Calculated properties

trigonal Hg2Mg3Pd4 (P-3m1)
functional: optB86b-vdW
average DOS within approximately ±0.2 eV of the Fermi level: 0.354 states/eV per atom

orthorhombic NiPt (Amm2)
functional: r2SCAN meta-GGA
average DOS within approximately ±0.2 eV of the Fermi level: 1.088 states/eV per atom
spin polarisation in the vicinity of the Fermi level: -72.31 %
largest local spin magnetic moment μ_spin: 0.971 Bohr magnetons
observed: Ni0.5Pt0.5 (alloy, Fm-3m): ordered moment = 0.28 μB (for Ni, magnetic diffuse neutron scattering)

orthorhombic CIrMgMnRu (Pmmm)
functional: HSE06 hybrid DFT
remark: not the ground state
average DOS within approximately ±0.2 eV of the Fermi level: 0.224 states/eV per atom
spin polarisation in the vicinity of the Fermi level: -24.34 %
Hill shear modulus: 90.97 GPa
Young's modulus (Voigt–Reuss–Hill average): 235.5 GPa
largest local spin magnetic moment μ_spin: 3.688 Bohr magnetons
VRH Poisson's ratio: 0.294

tetragonal Pt5Ta4 (I4/mmm), keeping the Ta4Co5 lattice
functional: DFT-LDA
average DOS within approximately ±0.2 eV of the Fermi level: 0.779 states/eV per atom

orthorhombic Cd3S2Se2Sn (Pmm2)
functional: DFT (PBEsol)
average DOS within approximately ±0.2 eV of the Fermi level: 0.142 states/eV per atom

orthorhombic Mo3Pt5 (Pmm2), under uniaxial strain of +3.6% in the [100] direction
functional: SG4
average DOS within approximately ±0.2 eV of the Fermi level: 0.868 states/eV per atom

trigonal Al2C2Cr3Mo (P3m1)
functional: TM
average DOS within approximately ±0.2 eV of the Fermi level: 0.720 states/eV per atom

tetragonal Ge2W (I4/mmm), (001) in-plane biaxial strain of +3.6%, no out-of-plane cell relaxation
functional: DFT (PBEsol)
average DOS within approximately ±0.2 eV of the Fermi level: 0.289 states/eV per atom
average Fermi velocity: 4.098 10⁵ m/s
E_strain: 51.60 meV per atom
average in-plane stress (tensile positive): 14.11 GPa

orthorhombic AgAlCuPt (Pmmm), ε_biax = +1.6% in the (001) plane
functional: DFT-LDA
average DOS within approximately ±0.2 eV of the Fermi level: 0.394 states/eV per atom
average Fermi velocity: 6.633 10⁵ m/s
E_strain: 4.836 meV per atom
average in-plane stress (tensile positive): 3.283 GPa

monoclinic Cu3NiPd (C2/c), keeping the PdAuCu3 lattice
functional: r2SCAN+rVV10
average DOS within approximately ±0.2 eV of the Fermi level: 0.693 states/eV per atom

monoclinic AuPTe (Cm), under uniaxial strain of +1.2% in the [010] direction
functional: HSE06 hybrid DFT
average DOS within approximately ±0.2 eV of the Fermi level: 0.211 states/eV per atom

tetragonal Al4Ca2CuGa3 (P-4m2)
functional: DFT (PBEsol)
average DOS within approximately ±0.2 eV of the Fermi level: 0.220 states/eV per atom
Hill shear modulus: 28.74 GPa
Young's modulus (Voigt–Reuss–Hill average): 75.56 GPa
elastic modulus C11: 112.7 GPa
elastic modulus C12: 41.80 GPa
elastic modulus C13: 39.23 GPa

rhombohedral As2BaCu4 (R-3m), ε_biax = +1.6% in the (0001) plane
functional: HSE06 hybrid DFT
average DOS within approximately ±0.2 eV of the Fermi level: 0.110 states/eV per atom

cubic FeSnY3 (Pm-3m)
functional: r2SCAN meta-GGA
average DOS within approximately ±0.2 eV of the Fermi level: 0.669 states/eV per atom

monoclinic AlAsB3N3 (Pm)
functional: HSE06 hybrid DFT
average DOS within approximately ±0.2 eV of the Fermi level: 0.101 states/eV per atom

hexagonal GeInP (P63mc), ε_biax = -1.5% in the (11-20) plane
functional: DFT (PBEsol)
average DOS within approximately ±0.2 eV of the Fermi level: 0.412 states/eV per atom
average in-plane stress (tensile positive): -0.774 GPa

orthorhombic BaHg4La2 (Immm), keeping the BaSr2Hg4 lattice
functional: HSE06 hybrid DFT
average DOS within approximately ±0.2 eV of the Fermi level: 0.950 states/eV per atom

Cs2TcF6 (P-3m1)
functional: r2SCAN meta-GGA
remark: doubtful: the average over energy may be far from the value at the Fermi level itself, and can even change the other way
average DOS within approximately ±0.2 eV of the Fermi level: 1.828 states/eV per atom

WAlF6 (Fm-3m)
functional: r2SCAN meta-GGA
average DOS within approximately ±0.2 eV of the Fermi level: 1.808 states/eV per atom

rhombohedral Ag3Ba4Rh (R-3m)
functional: DFT (PBEsol)
average DOS within approximately ±0.2 eV of the Fermi level: 0.555 states/eV per atom
Hill shear modulus: 11.40 GPa
Young's modulus (Voigt–Reuss–Hill average): 30.63 GPa
elastic modulus C11: 45.38 GPa
elastic modulus C12: 28.74 GPa
elastic modulus C13: 22.01 GPa

tetragonal AlLu4Mg3 (P4/mmm), ε_biax = +2.4% in the (001) plane
functional: HSE06 hybrid DFT
average DOS within approximately ±0.2 eV of the Fermi level: 0.572 states/eV per atom
E_strain: 5.741 meV per atom
average in-plane stress (tensile positive): 1.557 GPa

Mn5Co (Pmmm)
functional: rMS-RPBEl
average DOS within approximately ±0.2 eV of the Fermi level: 0.904 states/eV per atom

orthorhombic CaCoMg2 (Cmcm), keeping the CaMg2Ir lattice
functional: DFT-LDA
average DOS within approximately ±0.2 eV of the Fermi level: 0.716 states/eV per atom

trigonal MoS6SnTa (P3m1), at 3 gigapascals
functional: DFT-LDA
average DOS within approximately ±0.2 eV of the Fermi level: 0.331 states/eV per atom

B1 CdTe
functional: AM05
average DOS within approximately ±0.2 eV of the Fermi level: 0.478 states/eV per atom
average Fermi velocity: 5.938 10⁵ m/s

tetragonal Cu4MoTi5 (P4/mmm)
functional: HSE06 hybrid DFT
average DOS within approximately ±0.2 eV of the Fermi level: 0.553 states/eV per atom
spin polarisation in the vicinity of the Fermi level: -4.19 %
largest local spin magnetic moment μ_spin: 1.032 Bohr magnetons

cubic CoCuIrW (F-43m), at 6 gigapascals
functional: DFT (PBEsol)
average DOS within approximately ±0.2 eV of the Fermi level: 0.595 states/eV per atom
average Fermi velocity: 2.678 10⁵ m/s
spin polarisation in the vicinity of the Fermi level: 48.84 %
largest local spin magnetic moment μ_spin: 0.904 Bohr magnetons

monoclinic Au6In2Sn (C2/m)
functional: BEEF-vdW
average DOS within approximately ±0.2 eV of the Fermi level: 0.316 states/eV per atom

monoclinic Ag8HfZr (C2/m), under uniaxial strain of +2.4% in the [100] direction
functional: DFT (PBEsol)
average DOS within approximately ±0.2 eV of the Fermi level: 0.416 states/eV per atom
uniaxial normal stress (compression negative): 2.645 GPa

Sn2ZrS4Te2 (P-3m1), -2.25% uniaxial strain along [11-20]
functional: DFT-LDA
average DOS within approximately ±0.2 eV of the Fermi level: 0.317 states/eV per atom

monoclinic Ag2AuTe2 (C2/m), ε_biax = +1.2% in the (010) plane
functional: r2SCAN meta-GGA
average DOS within approximately ±0.2 eV of the Fermi level: 0.233 states/eV per atom

tetragonal AgGa4Ni (P4/mmm), under uniaxial strain of -3% in the [001] direction
functional: r2SCAN meta-GGA
average DOS within approximately ±0.2 eV of the Fermi level: 0.318 states/eV per atom
uniaxial normal stress (compression negative): -1.481 GPa